UAgGa (P63/mmc) by SevenNet-0 (machine-learned potential) (remark: without LO-TO splitting) → highest zone-center phonon frequency 150 cm⁻¹
manganese rhodium antimonide Mn2Rh3Sb (#164) by PET-OMat-S (machine-learned potential) (remark: without LO-TO splitting) → highest zone-center phonon frequency 222 cm⁻¹
lead cadmium selenide PbCd4Se5 (#139) by PBEsol (remark: without LO-TO splitting) → highest zone-center phonon frequency 169 cm⁻¹
TiRhAgAl intermetallic (#119) by HSE12s (remark: without LO-TO splitting) → highest zone-center phonon frequency 320 cm⁻¹
calcium lead telluride CaPb2Te3 (#71) by LDA (remark: without LO-TO splitting) → highest zone-center phonon frequency 174 cm⁻¹
hafnium vanadium magnesium carbide HfV3Mg2C2 (#156) by PET-OMat-S (machine-learned potential) (remark: without LO-TO splitting) → highest zone-center phonon frequency 662 cm⁻¹
WTi3CN2 (#44) by PET-OMAD-S (machine-learned potential) (remark: without LO-TO splitting) → highest zone-center phonon frequency 687 cm⁻¹
HfRh4In2Si (P4/mmm) by PBEsol (remark: without LO-TO splitting) → highest zone-center phonon frequency 247 cm⁻¹
strontium lead hafnium oxide Sr3PbHf2O9 (#164) by PBEsol (remark: without LO-TO splitting) → highest zone-center phonon frequency 841 cm⁻¹
Ga2BN3 (#44) by WC (remark: without LO-TO splitting) → highest zone-center phonon frequency 928 cm⁻¹
CuInSrS2Se (#63) by PET-OMat-S (machine-learned potential) (remark: without LO-TO splitting) → highest zone-center phonon frequency 253 cm⁻¹
cesium rubidium sulfide Cs3RbS2 (#115) by PBEsol (remark: without LO-TO splitting) → highest zone-center phonon frequency 176 cm⁻¹
C2H3P (#36) by vdW-DF3-opt2 (remark: without LO-TO splitting) → highest zone-center phonon frequency 2936 cm⁻¹
Sc2MgSe2S2 (#5) by MACE-MPA-0+D3(BJ) (machine-learned potential) (remark: without LO-TO splitting) → highest zone-center phonon frequency 332 cm⁻¹
barium calcium tantalum selenide Ba2CaTaSe6 (#12) by SevenNet-0 (machine-learned potential) (remark: without LO-TO splitting) → highest zone-center phonon frequency 226 cm⁻¹
Mn2In3 intermetallic (#83) by MACE-MPA-0 (machine-learned potential) (remark: not the ground state; without LO-TO splitting) → highest zone-center phonon frequency 156 cm⁻¹
Cd5Zn3Rb2P2As4 (#42) by SevenNet-0 (machine-learned potential) (remark: without LO-TO splitting) → highest zone-center phonon frequency 211 cm⁻¹
carbon dioxide (#136), pressurized to 0.5 GPa by LDA (remark: without LO-TO splitting) → highest zone-center phonon frequency 2389 cm⁻¹ [measured: CO2 (alpha-CO2 (cubic), Pa-3): highest zone-centre phonon 2344 cm⁻¹ (film, 65 K, infrared transmission spectroscopy)]
gold tin antimonide Au4Sn3Sb (#139) by PET-OMat-S (machine-learned potential) (remark: without LO-TO splitting) → highest zone-center phonon frequency 112 cm⁻¹
Sc2Rh4ZnSn intermetallic (#166) by PBEsol (remark: without LO-TO splitting) → highest zone-center phonon frequency 261 cm⁻¹
Co2Pt2NiAl intermetallic (#12) by PET-OMat-S (machine-learned potential) (remark: without LO-TO splitting) → highest zone-center phonon frequency 338 cm⁻¹
MnCoPtAl intermetallic (#216) by PBEsol (remark: without LO-TO splitting) → highest zone-center phonon frequency 310 cm⁻¹
GaBr2I (#12) by PET-OMat-S+D3(BJ) (machine-learned potential) (remark: without LO-TO splitting) → highest zone-center phonon frequency 298 cm⁻¹
Hf2NbTl intermetallic (#63) by PET-OMat-S (machine-learned potential) (remark: without LO-TO splitting) → highest zone-center phonon frequency 165 cm⁻¹
Hg2Mg2SeTe3 (#156) by MACE-MPA-0 (machine-learned potential) (remark: without LO-TO splitting) → highest zone-center phonon frequency 246 cm⁻¹
Ba3SiF2 (#71) by PET-MAD-S 1.6 (machine-learned potential) (remark: without LO-TO splitting) → highest zone-center phonon frequency 231 cm⁻¹
Hg4SeSTe2 (#82) by SevenNet-l3i5 (machine-learned potential) (remark: without LO-TO splitting) → highest zone-center phonon frequency 210 cm⁻¹
vanadium molybdenum germanide V4MoGe3 (#140) by PBEsol (remark: without LO-TO splitting) → highest zone-center phonon frequency 350 cm⁻¹
Al7P3As3Sb (#44) by PET-OMAD-S (machine-learned potential) (remark: without LO-TO splitting) → highest zone-center phonon frequency 438 cm⁻¹
SrMg2Ag intermetallic (#63) by PET-OMat-S (machine-learned potential) (remark: without LO-TO splitting) → highest zone-center phonon frequency 211 cm⁻¹
CrFe5Cu2 intermetallic (#139) by PBEsol (remark: doubtful; without LO-TO splitting) → highest zone-center phonon frequency 283 cm⁻¹
C14H10N2 (P21/c), at 0.5 GPa by r2SCAN+D3(BJ) (remark: doubtful: the cell may not be fully relaxed; without LO-TO splitting) → highest zone-center phonon frequency 3575 cm⁻¹